Computed values

trigonal AlB5N6 [P3m1], Si(B) defect (site 3 of 5), 5% Si doping | HSE | computed widest band gap in the vicinity of the Fermi level 1.528 eV | computed gap between the highest occupied and lowest unoccupied levels 1.159 eV | total magnetic moment per cell 1 μ_B | highest spin magnetic moment among all atomic sites 0.097 μ_B
chalcopyrite ZnGeP2, Cd(Ge) defect, 12.5% Cd doping | HSE | computed widest band gap in the vicinity of the Fermi level 1.465 eV | computed gap between the highest occupied and lowest unoccupied levels 0.000 eV [lab value: undoped ZnGeP2 (chalcopyrite, I-42d): band gap = 2.2 eV (0 K, direct)]
La4Ti3O12 [R-3], Ga substituting for Ti (site 2 of 2), 1 in 6 | HSE | computed widest band gap in the vicinity of the Fermi level 3.950 eV | computed gap between the highest occupied and lowest unoccupied levels 0.286 eV | total magnetic moment per cell 1 μ_B | highest spin magnetic moment among all atomic sites 0.236 μ_B [lab value: undoped La4Ti3O12 (R-3): band gap = 3.95 eV (powder, diffuse reflectance onset)]
AlBN2 [P-4m2], neutral N vacancy (next to 2 Al and 2 B), 32-atom cell | HSE (remark: doubtful) | computed widest band gap in the vicinity of the Fermi level 2.478 eV | total magnetic moment per cell 0.000 μ_B | highest spin magnetic moment among all atomic sites 0.000 μ_B
Sn3Ge3STe5 [P1], neutral S-on-Sn antisite (next to 2 S and 4 Te), 24-atom cell | HSE | computed widest band gap in the vicinity of the Fermi level 0.324 eV | computed gap between the highest occupied and lowest unoccupied levels 0.000 eV
monoclinic SnGe6STe6 [Cm] | DSH | computed widest band gap in the vicinity of the Fermi level 0.561 eV | computed gap between the highest occupied and lowest unoccupied levels 0.561 eV
Mo3S5Se [P3m1] | rVV10 | computed widest band gap in the vicinity of the Fermi level 0.532 eV | computed gap between the highest occupied and lowest unoccupied levels 0.532 eV
hexagonal AuCoO2 [P63/mmc] | RS-DDH | computed widest band gap in the vicinity of the Fermi level 1.086 eV | computed gap between the highest occupied and lowest unoccupied levels 1.086 eV
tetragonal ordered Mg0.25Cd0.25Zn0.5O [I-4], neutral V(Zn) defect (site 1 of 2), 32 atoms/cell | GGA-PBEsol (remark: doubtful) | computed widest band gap in the vicinity of the Fermi level 0.865 eV
orthorhombic KNaGeO3 [Pna21] | HSE | computed widest band gap in the vicinity of the Fermi level 4.965 eV | computed gap between the highest occupied and lowest unoccupied levels 4.965 eV
orthorhombic Ag3TaSe2Te2 [Cmm2], neutral V(Ag) defect (site 1 of 2), 32 atoms/cell | mTASK | computed widest band gap in the vicinity of the Fermi level 1.968 eV | computed gap between the highest occupied and lowest unoccupied levels 0.000 eV
Sr2ZnO2I2, S substituting for O in a sheet, 1 in 8 | GGA-PBEsol | computed widest band gap in the vicinity of the Fermi level 1.412 eV | computed gap between the highest occupied and lowest unoccupied levels 1.412 eV
monoclinic GdH2O2Cl [P21/m] | HSE | computed widest band gap in the vicinity of the Fermi level 6.079 eV | computed gap between the highest occupied and lowest unoccupied levels 6.079 eV | highest spin magnetic moment among all atomic sites 6.949 μ_B
monoclinic CdSn3Zn2O6 [Cm], neutral Zn(Sn) defect (site 3 of 3), 24 atoms/cell | HSE06+D3(BJ) | computed widest band gap in the vicinity of the Fermi level 1.765 eV | computed gap between the highest occupied and lowest unoccupied levels 1.765 eV
monoclinic ordered GeS0.5Se1.5 [Cm] | DD-RSH-CAM+SOC | computed widest band gap in the vicinity of the Fermi level 2.647 eV | computed gap between the highest occupied and lowest unoccupied levels 2.647 eV
Pb4S3Se [Pmmm], Te substituting for Se, 1 in 4 | optB88-vdW | computed widest band gap in the vicinity of the Fermi level 0.411 eV | computed gap between the highest occupied and lowest unoccupied levels 0.411 eV